First-principles data

Compound; Space group; System; Method; E_form [eV atom⁻¹]; experiment
PrAgGe; P6_3mc; -; r2SCAN meta-GGA; -0.68; -
Ag2Ga2Se3S; C2; -; HSE06+D3; -0.55; -
Ca16V15MoO48; P-1; -; r²SCAN+U; -2.93; -
B16Se15S; Cm; -; r²SCAN+D4; -0.24; -
Heusler Ni2ZrGa; -; -; DFT (PBEsol); -0.57; -
Ni14Pt2Si16Cl; P1; spin-paired calculation; r2SCAN meta-GGA; -0.34; -
HgZnGe2Sb4; I-4; -; r²SCAN+rVV10; 0.04; -
kesterite Cu2MgSnSe4; -; -; r2SCAN meta-GGA; -0.61; -
Zr48IrSi15; P1; -; r2SCAN meta-GGA; -0.59; -
BaPb3O4; P-62c; -; r²SCAN+rVV10; -1.71; -
1T-CrTe2; -; -; r²SCAN+U+rVV10; -0.25; -
Ti3Pd4; I4/mmm; -; r2SCAN meta-GGA; -0.58; -
Dy2O2(CN2); P-3m1; -; r²SCAN+rVV10; -2.48; -
Pr2Mo4O15; P-1; -; HSE06 hybrid DFT; -2.40; -
Ag2HgSiTeSe3; P1; -; r²SCAN+rVV10; -0.25; -
NaBa4B10O18ClF2; P21/c; -; r2SCAN meta-GGA; -2.92; -
Ag16Be7Ge8VS32; I-4; -; r²SCANh; -0.55; -
gamma-GaSe; -; -; r²SCAN+rVV10; -0.67; GaSe (P-6m2): formation enthalpy -159 kJ/mol (298 K)
BaFe2O(PO4)2; Pnma; -; r²SCAN+U; -2.45; -
Mg8ScIr7F48; R-3; -; r2SCAN meta-GGA; -2.64; -
Y3Cu11; Immm; -; r2SCAN meta-GGA; -0.18; -
ScZn15Ge16P32; I-4; -; r2SCAN meta-GGA; -0.28; -
SrPdCd2; Cmcm; -; r2SCAN meta-GGA; -0.52; -
SrCaHf2O6; Imm2; -; r2SCAN meta-GGA; -3.63; -
La4Ti3O12; R-3; -; r²SCAN+U; -3.68; -
DyIrIn; P-62m; -; r2SCAN meta-GGA; -0.83; -
Na2ZnGeO4; Pc; -; r2SCAN meta-GGA; -1.89; -
MgRuSb; P4/nmm; -; r²SCAN+rVV10; -0.35; -
Sr2Zn2Al; Immm; -; r2SCAN meta-GGA; -0.26; -
SiS; Pnma; spin-paired calculation; r²SCAN+rVV10; -0.12; -
Pb3ZrTi2O9; Pmm2; -; r2SCAN meta-GGA; -2.59; -
Zr8C2N3; C2/m; -; r2SCAN meta-GGA; -1.21; -